{"compound": "Zn₃SnSe₅", "space_group": "P2₁", "method": "r2SCAN+rVV10", "volume [Å³/atom]": 24.6}
{"compound": "MgZn4Te5", "space_group": "R3m", "method": "HSE06+D3", "volume [Å³/atom]": 28.4}
{"compound": "Cu₂RuTe₃", "space_group": "Cm", "method": "r2SCAN+rVV10", "volume [Å³/atom]": 20.5}
{"compound": "MnVO₃", "space_group": "Cmcm", "method": "r2SCAN+U", "volume [Å³/atom]": 14.8}
{"compound": "AgNiPS4", "space_group": "C2", "method": "r2SCAN+rVV10", "volume [Å³/atom]": 21.1}
{"compound": "Ga2GeSb", "space_group": "R3m", "method": "r2SCAN+rVV10", "volume [Å³/atom]": 25.3}
{"compound": "Mg₂V₃S₅", "space_group": "P-6m2", "method": "DFT-r2SCAN", "volume [Å³/atom]": 16.6}
{"compound": "wurtzite beryllium telluride", "space_group": "P6₃mc", "system": "NM calculation", "method": "r2SCAN+rVV10", "volume [Å³/atom]": 22.4}
{"compound": "Zr₂TiN₄", "space_group": "Pna2₁", "method": "DFT-r2SCAN", "volume [Å³/atom]": 11.3}
{"compound": "CoPb", "space_group": "P4/nmm", "method": "DFT-r2SCAN", "volume [Å³/atom]": 21.0}
{"compound": "Ta₆ReAu", "space_group": "Pm-3", "method": "DFT-r2SCAN", "volume [Å³/atom]": 17.4}
{"compound": "Ni₂SnRuO₆", "space_group": "R3", "method": "r2SCAN+U+rVV10", "volume [Å³/atom]": 10.6}
{"compound": "SbAsSe₄", "space_group": "C2/m", "method": "r2SCAN+rVV10", "volume [Å³/atom]": 26.2}
{"compound": "LiLa₄MoTc₂O₁₂", "space_group": "P-1", "method": "DFT-HSE06", "volume [Å³/atom]": 12.6}
{"compound": "Mg3Be7H20", "space_group": "P21", "method": "r2SCANh", "volume [Å³/atom]": 8.6}
{"compound": "V3CrGe4", "space_group": "R3", "method": "DFT-r2SCAN", "volume [Å³/atom]": 14.3}
{"compound": "MnCuZnP₂", "space_group": "Pnma", "method": "r2SCAN+rVV10", "volume [Å³/atom]": 15.5}
{"compound": "InSe", "space_group": "P63/m", "method": "r2SCAN+rVV10", "volume [Å³/atom]": 37.1}
{"compound": "MnFeRu₂", "space_group": "Ama2", "method": "DFT-PBEsol", "volume [Å³/atom]": 12.0}
{"compound": "Cs₃CaInSn₃", "space_group": "Pnma", "method": "DFT-r2SCAN", "volume [Å³/atom]": 49.7}
{"compound": "LiClO₄ (lithium perchlorate)", "space_group": "Pnma", "experimental value": "volume = 12.05 Å³/atom (diffraction)", "method": "DFT-r2SCAN", "volume [Å³/atom]": 11.8}
{"compound": "Mn2Ru2Al", "space_group": "I4/mmm", "method": "DFT-r2SCAN", "volume [Å³/atom]": 13.5}
{"compound": "SnSi₂O₅", "space_group": "Pna2₁", "method": "r2SCAN+rVV10", "volume [Å³/atom]": 13.9}
{"compound": "Zn₇FeScO₁₀", "space_group": "Pm", "method": "r2SCAN+U", "volume [Å³/atom]": 11.7}
{"compound": "V₉Fe₄B₂", "space_group": "Cmmm", "method": "DFT-r2SCAN", "volume [Å³/atom]": 11.8}
{"compound": "Sc₂SbTe₃", "space_group": "P2₁/m", "method": "r2SCAN+rVV10", "volume [Å³/atom]": 30.1}
{"compound": "MgAg₄Bi₂", "space_group": "C2/m", "method": "r2SCAN+rVV10", "volume [Å³/atom]": 22.6}
{"compound": "Ti₄Fe₂AlC₅", "space_group": "P6₃/mmc", "method": "DFT-r2SCAN", "volume [Å³/atom]": 10.4}
{"compound": "LuOCl (lutetium oxychloride)", "space_group": "P4/nmm", "method": "rev-vdW-DF2", "volume [Å³/atom]": 16.0}
{"compound": "AgZn₂InSe₄", "space_group": "P3m1", "method": "r2SCAN+rVV10", "volume [Å³/atom]": 22.6}
{"compound": "RuAl₂Sn₄", "space_group": "I4/mmm", "method": "DFT-r2SCAN", "volume [Å³/atom]": 22.3}
{"compound": "CaF2", "space_group": "Fddd", "experimental value": "CaF2 (Fm-3m): volume = 13.59 Å³/atom (diffraction)", "method": "DFT-r2SCAN", "volume [Å³/atom]": 13.1}